First-principles data

We ran MACE-MPA-0 (machine-learned potential) on NiSi2 in Fm-3m, cubic (ε_biax = +0.75% in the (110) plane) and found that its average volume per atom is 13.6 Å³ per atom. In experiments on unstrained NiSi2 (Fm-3m), the volume is 13.17 Å³/atom (diffraction).
We ran DFT-HSE06 on Au10ZnAg in C2/m, monoclinic and found that its average volume per atom is 17.3 Å³ per atom.
When Ti2SnN in R3m, rhombohedral is calculated with LDA+SOC, the calculated electronic band gap is 0.00 eV.
When PtNi2Ga in P4/mmm, tetragonal is calculated with TM, the total magnetic moment per atom is 0.21 μ_B/atom.
We ran DFT-HSE06 on chalcopyrite-type CuPN2 and found that its calculated electronic band gap is 3.29 eV.
When WMo5Al2 in P-4m2, tetragonal is calculated with DFT-PBEsol, the K0 is 244 GPa.
We ran DFT-HSE06 on Ta4MoW5 in P4/mmm, tetragonal and found that its lowest optical phonon frequency at Γ (imaginary shown as negative) is 46.01 cm⁻¹.
We ran DFT-PBEsol on RbSbTe2 in R3m, rhombohedral (remark: doubtful) and found that its mean electronic dielectric constant ε∞ is 13.30 and its polarization-averaged long-wavelength refractive index is 3.647.
When MgCdHgZnO4 in Cm, monoclinic is calculated with DFT-r2SCAN, the average volume per atom is 14.1 Å³ per atom.
We ran DFT-r2SCAN on CaLaAu4 in Imm2, orthorhombic and found that its unit-cell parameter a is 4.663 angstrom, its cell length b is 7.198 angstrom, its lattice constant c is 8.290 angstrom, its ρ is 11.54 g/cc and its mean NN distance is 2.909 angstrom.
We ran GFN1-xTB (tight binding) on 4H-Ge (ε_biax = +2.4% in the (11-20) plane) and found that its total energy per atom referenced to zero strain is 10.89 meV/atom and its average of the two in-plane principal stresses (tension taken as positive) is 2.927 GPa.
We ran HSEsol on Ag2GeSSe2 in Imm2, orthorhombic and found that its average volume per atom is 23.5 Å³ per atom.
When CoPbF6 in R-3 is calculated with DFT (LDA), the total magnetic moment per atom is 0.40 μ_B/atom.
We ran TM on LiYRhP in F-43m, cubic and found that its hole effective mass mh* harmonically averaged over directions is 0.302 mₑ.
When B5N4P in Imm2, orthorhombic is calculated with DFT-HSE06, the calculated electronic band gap is 1.23 eV.
When Rb2LiBi in Cmcm (-2% biaxial strain in the (001) plane) is calculated with vdW-DF-C09, the average volume per atom is 38.8 Å³ per atom.